monoclinic cobalt phosphorus trisulfide (CoPS3) (space group C2/m) by DFT (LDA) → net moment 0.00 μB per atom
monoclinic AgAsO3 (space group C2/c) by DFT-PBE → volume 15.9 Å³ per atom [observed: AgAsO3 (Pca21): volume 13.57 Å³/atom (diffraction)]
rhombohedral CuScAsCl (space group R3m) by r2SCAN+D3(BJ)-ATM → net moment 0.16 μB per atom
tetragonal K2ZrWO6 (space group P4/mmm) by PET-MAD-S 1.6 (machine-learned potential) (remark: without LO-TO splitting) → top optical phonon 859 cm⁻¹
orthorhombic CaIn2Al2 (space group Imm2) by DFT-PBEsol → density of states within about 0.2 eV of the Fermi level 0.306 states/eV per atom
monoclinic Fe2Co2Pd3Ni (space group P2/m) by PET-OMat-S (machine-learned potential) → shear modulus (Hill average) 77.62 GPa, Young's modulus (Hill average) 196.8 GPa, Poisson's ratio (Hill average) 0.268, longitudinal speed of sound in a polycrystal 5.019 km/s, transverse speed of sound in a polycrystal 2.826 km/s, elastic Debye temperature 398.4 K
Ba2AlTaO6 (space group P4/mmm) by GW (G0W0@PBE) → computed band gap 2.44 eV
tetragonal SnCd7S2Se6 (space group P4mm) by rev-vdW-DF2 → energy of formation -0.52 eV per atom
tetragonal Li2PbNP (space group P4/mmm), in the Li2PbNAs lattice by WC → density of states within about 0.2 eV of the Fermi level 0.589 states/eV per atom
trigonal SiSSe (space group P3m1) by PBE+D3(BJ) → volume 19.3 Å³ per atom
monoclinic Au9InSn2 (space group P2), under biaxial strain of +2.4% in the (001) plane by DFT-PBEsol (remark: doubtful) → energy relative to the unstrained cell 6.050 meV/atom
monoclinic YScAlN3 (space group P2_1) by SevenNet-l3i5 (machine-learned potential) → lowest optical phonon at the zone centre (negative if imaginary) 148.1 cm⁻¹
monoclinic BaSb2 (space group P2_1/m), under biaxial strain of +3% in the (001) plane by DFT-r2SCAN → longest distance from Sb to its first shell of neighbours 2.959 Å, strain normal to the (001) plane -3.381 %
pyrite-type zinc diselenide (space group Pa-3) by DFT-HSE06 → computed smallest direct gap 1.835 eV
ErCuAs2 (space group P4/nmm) by DFT-PBE (remark: not the ground state) → computed band gap 0.00 eV
Nb3Ge (space group Pm-3m) by DFT (LDA) (remark: doubtful) → mean Fermi velocity 3.452 10⁵ m/s
Bi2InSb3S9, freestanding sheet by DFT-PBEsol (remark: doubtful) → electron affinity 4.95 eV
HfZr3S2Se6 (space group Pm), -1.5% uniaxial strain along [010] by GFN1-xTB (tight binding) (remark: doubtful: it relaxed to a cell whose proportions differ from the given one's by over 8%) → energy relative to the unstrained cell 1.205 meV/atom, uniaxial stress, positive in tension -1.084 GPa
hexagonal Cu3Sn (space group P6_3/mmc), under biaxial strain of -1% in the (0001) plane by PET-OMat-S (machine-learned potential) → volume 14.3 Å³ per atom [observed: unstrained Cu3Sn (Cmcm): volume 14.29 Å³/atom (293 K, diffraction)]
c-boron nitride, under biaxial strain of -1% in the (001) plane by GFN1-xTB (tight binding) → lowest optical phonon at the zone centre (negative if imaginary) 1019 cm⁻¹
rhombohedral GaAlO3 (space group R-3) by DFT-PBE → volume 9.4 Å³ per atom
tetragonal Si3C2Ge (space group I-4m2) by DFT-PBEsol → density of states within about 0.2 eV of the Fermi level 0.197 states/eV per atom
monoclinic Sc3Al2N5 (space group C2/m) by DFT (LDA) (remark: doubtful: it includes the strain energy of another functional's geometry) → energy of formation -2.00 eV per atom
Ta5CrN6 (space group P-31m) by DFT-PBE → computed band gap 0.00 eV
LaBi2Pb (space group P4/mmm) by WC → energy of formation -0.58 eV per atom
rutile VO2 (space group P42/mnm) by DFT-PBEsol → density of states within about 0.2 eV of the Fermi level 0.503 states/eV per atom, spin polarisation near the Fermi level 82.17 %, largest spin moment on one atom 0.794 μB
orthorhombic W2MoO9 (space group Cmmm) by DFT-r2SCAN → energy of formation -2.19 eV per atom
trigonal strontium cerate (SrCeO3) (space group P3m1), under biaxial strain of +2.4% in the (0001) plane by DFT-PBE → energy relative to the unstrained cell 11.32 meV/atom, mean in-plane stress, positive in tension 4.801 GPa
CuNbO3 (space group R3c) by SevenNet-l3i5 (machine-learned potential) → energy of formation -1.80 eV per atom
rhombohedral Ag2ClI (space group R-3m) by PBEsol+D3(BJ) (remark: doubtful: it includes the strain energy of another functional's geometry) → energy of formation -0.34 eV per atom
tetragonal SrAl2ZrO6 (space group P4/mmm) by rigid-ion Morse (force field) (remark: without LO-TO splitting) → top optical phonon 885 cm⁻¹
orthorhombic MgCdZn2O4 (space group Imm2) by PBE+D3 (remark: doubtful: the cells may differ in a second way, such as a distortion that only some of them made, so their differences needn't come from the stated change) → volume 10.9 Å³ per atom